At the PBE0@PBE level, a (110) slab of SnS₂ (I4̄2d) (8.7 Å film) shows a calculated minimum vertical band gap of 3.356 eV. Experiment gives bulk SnS2 (P-3m1) a smallest direct gap of 2.88 eV (optical measurement).

According to GGA-PBE, a (112̄0) slab of La₂CoNi (R3m) (8.1 Å film) (remark: doubtful: the cell's symmetry or starting geometry may have kept it from a lower structure) has a surface energy γ of 0.87 J/m².

According to HSE06@PBE, a (111) slab of fluorite CaF₂ (15.7 Å film) has a calculated minimum vertical band gap of 9.018 eV. Measurements on bulk CaF2 (Fm-3m) find a smallest direct gap of 12.1 eV (far-UV reflectance).

According to HSE, a (010) slab of GeSi₂N₄ (P2₁/m) (5.9 Å film) has an electron affinity (EA) of 4.19 eV.

According to PET-OMat-S (machine-learned potential), Co₃Ir (Pmm2) has a ΔHf of 0.01 eV/atom.

According to PW91, Zr₂GeSi₃N₈ (Pm) has a ΔHf of -1.03 eV/atom.

At the HSE level, a thin (110)-oriented layer of CsI (about 10 Å thick) shows a VBM depth below vacuum of 5.50 eV.

According to SevenNet-l3i5 (machine-learned potential), a neutral vacancy on the Se sublattice (site 3 of 3) in beta-Ga₂Se₃ (30-atom cell, Se-rich) has an E_form of 2.41 eV.

According to GGA-PBEsol, a (110) slab of CsCl-type MgSc (5.0 Å film) (remark: doubtful) has a DOS(EF) of 1.716 states/eV per atom.

At the r²SCAN level, TaGe₂ (P6₂22) shows a cell volume per atom of 16.0 Å³/atom. Experimentally, it has a volume of 15.79 Å³/atom (diffraction).

At the GGA-PBEsol level, the (110) surface of NbRuCoAl (P4mm) (4.3 Å film) shows a work function Φ of 4.64 eV.

At the r²SCAN+D3(BJ) level, a sheet of CdZnCl4 (C2/m) (2 layers) shows an electron affinity (EA) of 3.65 eV.

According to r²SCAN, In₅AlP₆ (Pmm2) has a cell parameter a of 4.121 Å, a b lattice parameter of 12.38 Å, a c of 5.822 Å, a theoretical density of 4.399 g/cm³, an average nearest-neighbour interatomic distance of 2.490 Å and an average distance between P and its 4 nearest neighbours of 2.525 Å.

According to MACE-MPA-0 (machine-learned potential), Hg₂AsI (R3m) has a ΔHf of -0.13 eV/atom.

According to GGA-PBE, a (112̄0) slab of InGaAlSb₃ (P3m1) (9.0 Å film) has an electron affinity (EA) of 3.92 eV.

At the GGA-PBEsol level, a Ga-on-Si substitution in thortveitite-type Y₂Si₂O₇ (25% Ga) shows a net spin magnetization integrated over the cell of 0.999 Bohr magnetons and a maximum atom-resolved spin moment of 0.335 Bohr magnetons.

According to DFT-LDA, a (112̄0) slab of Si₃Ge₂Sn (P3m1) (8.0 Å film, hydrogen-capped) has an electron affinity (EA) of 3.52 eV.

According to BLYP, a thin (0001)-oriented layer of Ru (about 11 Å thick, with Mo for the outermost Ru) has a work function Φ of 4.62 eV.

According to PET-MAD-S 1.6 (machine-learned potential), AuSbTe2 (R3m) has a ΔHf of -0.06 eV/atom.

At the GGA-PBE level, InTe (Fm3̄m) shows a cell volume per atom of 30.7 Å³/atom. Experiment gives InTe (Fm-3m) a volume of 29.22 Å³/atom (diffraction).

According to rev-vdW-DF2, a (112̄0) slab of ε-Hf₃N₂ (6.4 Å film) (remark: doubtful: it includes the strain energy of another functional's geometry) has a surface energy γ of 2.84 J/m².

According to GGA-PBE, CdIrO3 (Cmcm) has a N(E) within ~0.4 eV of EF of 0.534 states/eV per atom, a DOS spin polarization near EF of -22.46 % and a maximum atom-resolved spin moment of 0.432 Bohr magnetons.

At the PET-OMat-S (machine-learned potential) level, FeB-type ZrSi shows a cell volume per atom of 17.7 Å³/atom. Experiment gives ZrSi (Pnma) a volume of 17.41 Å³/atom (diffraction).

At the GGA-PBEsol level, a (112̄0) slab of SnGe₃ (P3m1) (6.2 Å film, hydrogen-capped) shows an electron affinity (EA) of 3.23 eV.

According to GGA-PBE, the (111) surface of Cs2TiCl6 (Fm-3m) (11.8 Å film) (remark: doubtful: it includes the strain energy of another functional's geometry) has a surface energy γ of 0.04 J/m².

At the PBE+D3(BJ) level, P₂S₃ (C2/m) shows a bulk modulus B of 28 GPa.

At the DFT-LDA level, a freestanding sheet of Zn₂PBr (R3m) (1 layer) (remark: doubtful) shows a VBM depth below vacuum of 4.43 eV.

According to GGA-PBEsol, Li21Al2Ga12 (P-1) (close pair) has a N(E) within ~0.4 eV of EF of 0.181 states/eV per atom and an energy of the pair relative to the two isolated defects of 0.013 eV.

According to HSE06@PBE, a (010) slab of Li₂TaNbO₆ (Amm2) (9.8 Å film) has a calculated energy band gap of 5.10 eV.

At the HSE06@PBE level, SbSBr (Pnma) shows a calculated largest eigenvalue gap in the neighborhood of the Fermi level of 2.360 eV and a calculated energy separation between the highest filled and lowest empty states of 2.360 eV. Experimentally, it has an optical gap of 2.22 eV (optical absorption).

According to PBE+D3(BJ), BiSb₃Se₃Te₃ (Cm) has a cell volume per atom of 29.3 Å³/atom.

According to r²SCAN, a (112̄0) slab of CdGeO₃ (R3̄c) (7.9 Å film) has a surface energy γ of 1.03 J/m².